First-principles data

When Tl3Bi(AsO4)2 (P-3m1, #164) is calculated with r2SCAN meta-GGA, the r2SCAN gap without the coupling is 3.11 eV.
We ran r2SCAN meta-GGA on Ag3TaSe4 (P-43m) and found that its r2SCAN gap without the coupling is 1.90 eV.
When olivine-type Cd2GeO4 (Pnma) is calculated with r2SCAN meta-GGA, the r2SCAN gap without the coupling is 1.75 eV. Experiment gives it a band gap of 3.15 eV (powder, photoelectrolysis spectra).
When Ca4Se3S (P4/mmm, #123) is calculated with r2SCAN meta-GGA, the r2SCAN gap without the coupling is 2.51 eV.
We ran r2SCAN meta-GGA on RbLi2PbF5 (P4/mmm, #123) and found that its r2SCAN gap without the coupling is 5.03 eV.
We ran r2SCAN meta-GGA on Tl2HfBr5Cl (I4mm, #107) and found that its r2SCAN gap without the coupling is 3.33 eV.
We ran r2SCAN meta-GGA on RbKCdSn (Amm2, #38) and found that its r2SCAN gap without the coupling is 0.25 eV.
We ran r2SCAN meta-GGA on Cs3HgZn2F9 (P-3m1) and found that its r2SCAN gap without the coupling is 2.72 eV.
We ran r2SCAN meta-GGA on KGaSi (P-6m2, #187) and found that its r2SCAN gap without the coupling is 0.33 eV.
We ran r2SCAN meta-GGA on In2AlSbSe6 (C2/c, #15) and found that its r2SCAN gap without the coupling is 1.47 eV.
When C12H17N3O2S (Pc) is calculated with r2SCAN meta-GGA, the r2SCAN gap without the coupling is 3.62 eV.
We ran r2SCAN meta-GGA on SrIn2Se2S2 (Cccm) and found that its r2SCAN gap without the coupling is 2.46 eV.
We ran r2SCAN meta-GGA on Al5Sb3Te3 (Pmm2, #25) and found that its r2SCAN gap without the coupling is 1.19 eV.
We ran r2SCAN meta-GGA on ThP2S6 (P42/m) and found that its r2SCAN gap without the coupling is 2.95 eV.
We ran r2SCAN meta-GGA on Ca2SbAt (R-3m, #166) and found that its r2SCAN gap without the coupling is 1.55 eV.
When InSn2SbSe5 (Cmc21) is calculated with r2SCAN meta-GGA, the r2SCAN gap without the coupling is 0.97 eV.
We ran r2SCAN meta-GGA on Ra3Ir2H12 (P-3m1, #164) and found that its r2SCAN gap without the coupling is 3.42 eV.
We ran r2SCAN meta-GGA on ZGP (P-4m2, #115) and found that its r2SCAN gap without the coupling is 0.45 eV. As measured, ZnGeP2 (I-42d) has a band gap of 2.2 eV.
When K4Zn3SnF12 (Im-3m, #229) is calculated with r2SCAN meta-GGA, the r2SCAN gap without the coupling is 3.60 eV.
We ran r2SCAN meta-GGA on Rb2UF8 (Imm2) and found that its r2SCAN gap without the coupling is 3.25 eV.
We ran r2SCAN meta-GGA on TlSrF3 (R3c) and found that its r2SCAN gap without the coupling is 4.79 eV.
When sodium selenate (Fddd, #70) is calculated with r2SCAN meta-GGA, the r2SCAN gap without the coupling is 4.38 eV.
When hemimorphite (Zn4Si2O7(OH)2·H2O) is calculated with r2SCAN meta-GGA, the r2SCAN gap without the coupling is 3.84 eV.
We ran r2SCAN meta-GGA on Li2SrP2O7 (R32) and found that its r2SCAN gap without the coupling is 5.66 eV.